r2SCAN meta-GGA predicts that the (01-18) surface plane of Hf4C3N (space group R-3m, #166) has a work function of 3.2 eV.
r²SCAN+U predicts that NiMgLa2O6 (space group R-3, #148) has a density of 6.65 g/cm³ and an energy above competing phases of -9 meV/atom.
r2SCAN meta-GGA gives α-Ga2O3 (space group R-3c, #167) a shear modulus of 104 GPa and a Young's modulus of 271 GPa. Experimentally, Ga2O3 (R-3c) has a Young's modulus of 283.4 GPa (film, (0001) face, nanoindentation). Experimentally, Ga2O3 (β, C2/m) has a shear modulus of 88 GPa (298 K, Voigt average of measured single-crystal stiffnesses).
the relaxation of a second structure type (r²SCAN+rVV10) gives AlN a theoretical change of the functional's gap to the rock-salt form of 0.66 eV and a change of volume to the rock-salt form of -20.9 %.
r2SCAN meta-GGA gives Ni3ScGe2 (space group P63/mmc, #194) a shear modulus of 41 GPa and a Young's modulus of 113 GPa.
HSE06 hybrid DFT predicts that lithium niobite (NbLiO2) has a bulk modulus in HSE06 of 172 GPa, a shear modulus in HSE06 of 110.8 GPa and a Young's modulus in HSE06 of 273 GPa.
r2SCAN meta-GGA gives Ho2Th (space group R-3m) (remark: 4f moments left out) a net magnetic moment of 0.0 μB/atom.
BEEF-vdW against the same mixture relaxed again gives NbPS (space group Immm, #71) (compare: mixture) an energy in BEEF-vdW above the mixture of its competing phases of 58 meV per atom.
r2SCAN meta-GGA gives tetragonal V5Si3 a net magnetic moment of 0.0 μB/atom.
diffusion Monte Carlo on cohesion (with LDA's fixed nodes) gives wurtzite-derived BeSiN2 a cohesive energy by diffusion Monte Carlo of 5.86 eV per atom.
r2SCAN meta-GGA gives BiMg2InO6 (space group R3) a volume of 12 Å³/atom.
r²SCAN+rVV10 predicts that PbLa2Br2 (space group R-3m) (no spin) has a density of 5.46 g/cm³ and a cohesive energy of 4.47 eV/atom.
r2SCAN meta-GGA predicts that BeRh5Mg2B2 (space group P4/mbm, #127) has a theoretical band gap of 0.0 eV.
r2SCAN meta-GGA gives Li6O5AsBr (space group F-43m, #216) a density of 3.07 g/cm³, an energy above competing phases of 10 meV/atom and a cohesive energy of 4.14 eV/atom.
r2SCAN meta-GGA predicts that AlCoDy4 (space group F-43m, #216) has a density of 8.45 g/cm³, an energy above competing phases of -1 meV/atom and a states at Fermi level of 0.56 per eV per atom.
HSE06 hybrid DFT predicts that defect chalcopyrite Ga2HgTe4 has a theoretical band gap of 1.5 eV.